DFT results

lanthanum palladium oxide La<sub>2</sub>Pd<sub>2</sub>O<sub>5</sub> (space group P4<sub>2</sub>/m, #84), under +1.5% shear between [001] and [110] / HSE06 / calculated band gap: 2.86 eV
AgCdAsS<sub>4</sub> (space group I-4, #82) / revPBE0 / calculated band gap: 3.26 eV
Mn-Co-Zn compound Mn<sub>2</sub>CoZn (space group P4mm, #99), ε<sub>biax</sub> = +1.5% in the (100) plane, all other strains zero / mBEEF / calculated band gap: 0.00 eV
NaBaAgSnTe<sub>2</sub>S<sub>2</sub> (space group C2, #5) / PBEsol / calculated band gap: 1.02 eV
AlB<sub>3</sub>N<sub>3</sub>As (space group R3m, #160) / MS-PBEl / calculated band gap: 0.00 eV
Pd-Mg-Cu compound Pd<sub>2</sub>MgCu<sub>3</sub> (space group P4/mmm, #123) / HSE06 / calculated band gap: 0.00 eV
calcium magnesium selenide Ca<sub>2</sub>MgSe<sub>3</sub> (space group Immm, #71) / HSE06 / calculated band gap: 3.26 eV
Cd<sub>2</sub>OTe (space group I-42d, #122), +3% (001) biaxial strain / LDA / calculated band gap: 0.00 eV
MgIr3 (space group Imm2), at 12 GPa / PBEsol+SOC / calculated band gap: 0.00 eV
BaAs<sub>2</sub>N (space group C2/m, #12) / HISS (remark: doubtful) / calculated band gap: 0.52 eV
zinc indium aluminum oxide Zn<sub>2</sub>In<sub>3</sub>AlO<sub>8</sub> (space group R-3m, #166) / r²SCAN+rVV10 / calculated band gap: 2.30 eV
AgZn2InO4 (space group I-42m) / HSE06 / calculated band gap: 1.18 eV
CaMg<sub>2</sub>AsP (space group P3m1, #156), superlattice period 3 + 3 / HSE06 / calculated band gap: 1.99 eV
CV2 (space group P-3m1) / LDA / calculated band gap: 0.00 eV [observed: VC0.5 (alloy, orthorhombic, Pbcn): band gap 0 eV (a metal, no gap)]
Ta2NbRu6Pt3 (space group C2/m), at 2 GPa / HSEsol / calculated band gap: 0.00 eV
strontium gold germanide SrAu<sub>2</sub>Ge<sub>2</sub> (space group I4/mmm, #139) / TPSS / calculated band gap: 0.00 eV
TaNb2WP4 (space group Pmm2) / HSE06 / calculated band gap: 0.00 eV
barium zinc silicide BaZn<sub>2</sub>Si (space group R-3m, #166), same cell size and shape as BaCu<sub>2</sub>Si / r2SCAN / calculated band gap: 0.00 eV
ZrS3 (space group P21/m) / rVV10 / calculated band gap: 1.16 eV [observed: band gap 2.0 eV (roughly, at an unstated temperature)]
Pb<sub>3</sub>GeSe<sub>4</sub> (space group R-3m, #166) / PBEsol / calculated band gap: 0.00 eV
hafnium tin oxide HfSn<sub>2</sub>O<sub>6</sub> (space group Cm, #8) / r²SCAN+rVV10 / calculated band gap: 2.67 eV
MgB2F8 (space group C2/m) / PBEsol+D3(BJ) / calculated band gap: 8.26 eV
cesium calcium magnesium arsenide Cs<sub>2</sub>CaMgAs<sub>2</sub> (space group P-4m2, #115) / HSE06 / calculated band gap: 1.87 eV
cesium scandium selenide CsScSe<sub>2</sub> (space group R-3m, #166), same cell size and shape as CsScS<sub>2</sub> / r2SCAN / calculated band gap: 1.42 eV
distrontium germanide (space group Fm-3m, #225), uniaxially strained by -1.5% along [111] / LDA / calculated band gap: 0.17 eV
fluorite-type PtSn<sub>2</sub> / HSEsol / calculated band gap: 0.00 eV
InGa<sub>3</sub>P<sub>2</sub>Sb<sub>2</sub> (space group Pm, #6), uniaxially strained by -1.5% along [100] / PBEsol+D3(BJ) / calculated band gap: 0.00 eV
dysprosium platinum antimonide DyPtSb (space group F-43m, #216) / optB86b-vdW+U / calculated band gap: 0.00 eV
FrRbAg2Te2 (space group C2/m) / PBEsol / calculated band gap: 0.38 eV
sodium lithium beryllium antimonide NaLiBe<sub>2</sub>Sb<sub>2</sub> (space group P-3m1, #164), uniaxially strained by +2.4% along [11-20] / r2SCAN / calculated band gap: 1.23 eV
CaScLi2Ga2 (space group P-3m1), +4.5% biaxial strain in the (0001) plane / HSE06 / calculated band gap: 0.00 eV
ZrTiPt<sub>2</sub>Cu<sub>2</sub>In<sub>2</sub> (space group P-4m2, #115) / HSE06 / calculated band gap: 0.00 eV